Calculated properties

r2SCAN+SOC run on Ta₃Nb₃As₃Sb₂P [#5], under biaxial strain of -2.25% in the (001) plane finished: computed band gap = 0.00 eV
DFT-PBEsol run on TiMoSi2C4 [P3m1], at 12 GPa finished: lowest optical phonon at the zone centre (negative if imaginary) = 69.42 cm⁻¹
PET-OMat-S (machine-learned potential) run on α-Sr₂VO₄, under biaxial strain of +2% in the (001) plane finished: volume = 14.2 Å³/atom; vs expt.: unstrained Sr2VO4 (I4/mmm): volume 13.22 Å³/atom (diffraction)
DFT-PBEsol run on KHgBiF₆ [#174] finished: formation energy = -2.20 eV/atom
DFT-PBEsol run on MoIr₂Zn [#65] finished: volume = 14.0 Å³/atom
DFT-HSE06 run on Sr₂MgLi [#99] finished: formation energy = -0.01 eV/atom
DFT-r2SCAN run on CsKS [R-3m] finished: volume = 39.6 Å³/atom
DFT-PBEsol run on Ni₂CuSi [#139] finished: resistivity times mean free path, ρλ (mean over directions) = 7.861 10⁻¹⁶ Ω m², resistivity times mean free path, ρλ (in the basal plane) = 10.19 10⁻¹⁶ Ω m², resistivity times mean free path, ρλ (along c) = 5.395 10⁻¹⁶ Ω m², Poisson's ratio (Hill average) = 0.359, longitudinal speed of sound in a polycrystal = 6.171 km/s, transverse speed of sound in a polycrystal = 2.890 km/s
r2SCAN+rVV10 run on In2Ga2Al3As7 [R3m] (remark: doubtful: it includes the strain energy of another functional's geometry) finished: formation energy = -0.46 eV/atom
DFT (LDA) run on LaPdGaSn [#160] finished: density of states within about 0.2 eV of the Fermi level = 0.492 states/eV per atom, mean Fermi velocity = 5.152 10⁵ m/s
DFT-HSE06 run on LaNiAl [P4/nmm] finished: computed band gap = 0.00 eV; vs expt.: LaNiAl (phase not stated): band gap 0 eV (a metal, no gap)
DFT-r2SCAN run on Zr₂TiZn [#131], using the Zr₂TiAu cell parameters finished: mean distance to the nearest neighbour = 2.747 Å, mean distance from the Zn site to its 12 nearest neighbours = 3.009 Å
MACE-MPA-0+D3(BJ) (machine-learned potential) run on ordered Cs₀.₅Li₀.₅CuBr₂ [#23], under uniaxial strain of +1% in the [100] direction finished: energy relative to the unstrained cell = 0.162 meV/atom, uniaxial stress, positive in tension = 0.164 GPa
MN12-SX run on Ag₆P₂O₆SeS [#146] finished: computed band gap = 1.96 eV
DFT-r2SCAN run on TaRhPt [#194], using the TaRhCo cell parameters finished: lowest optical phonon at the zone centre (negative if imaginary) = 82.30 cm⁻¹
DFT-r2SCAN run on HfSnGe₂O₈ [#82] finished: formation energy = -2.28 eV/atom
HISS run on ScFe₄Au [#216] finished: density of states within about 0.2 eV of the Fermi level = 0.376 states/eV per atom, spin polarisation near the Fermi level = -14.71 %, largest spin moment on one atom = 3.045 μB
DFT-PBEsol run on BeNbOsGa [F-43m] finished: lowest optical phonon at the zone centre (negative if imaginary) = 165.8 cm⁻¹
DFT-HSE06 run on Zr₂AuAs₄ [#115], using the Zr₂CuAs₄ cell parameters finished: computed band gap = 0.00 eV
DFT (LDA) run on In2Ga2As3Sb [P3m1], +1.6% uniaxial strain along [1-100] finished: energy relative to the unstrained cell = 1.602 meV/atom, uniaxial stress, positive in tension = 1.230 GPa
SevenNet-0 (machine-learned potential) run on Sc₂BiO₂ [#139] finished: formation energy = -2.54 eV/atom
DFT-PBEsol run on Ti₂V₄CN₅ [#156], using the Ti₂W₄CN₅ cell parameters finished: net magnetic moment = 0.17 μB/atom
DFT (LDA) run on V₅Ir [#65] finished: density of states within about 0.2 eV of the Fermi level = 0.657 states/eV per atom
DFT-r2SCAN run on CaCdO₂ [#123] finished: lowest optical phonon at the zone centre (negative if imaginary) = 136.5 cm⁻¹
HSE06+D3 run on InSBr [Pmn21] finished: volume = 30.6 Å³/atom
DFT-PBEsol run on SrHgSn [#186] finished: lowest optical phonon at the zone centre (negative if imaginary) = 52.38 cm⁻¹
r2SCAN+rVV10 run on Zr₃Pt₃Ge₂C [#119] finished: formation energy = -0.59 eV/atom
DFT-r2SCAN run on Sr2PdH4 [I4/mmm] finished: hole mass (harmonic mean over directions) = 0.941 m_e
DFT-r2SCAN run on TiSiC₂ [#186] finished: formation energy = -0.26 eV/atom
TPSS run on SrNiO3 [P63mc] finished: formation energy = -1.73 eV/atom
DFT-HSE06 run on Ra₂LaOsO₆ [#225] (remark: not the ground state) finished: computed band gap = 1.82 eV
DFT-PBEsol run on Zn2SnSiAs3P [P1] (remark: without LO-TO splitting) finished: highest zone-center phonon frequency = 431 cm-1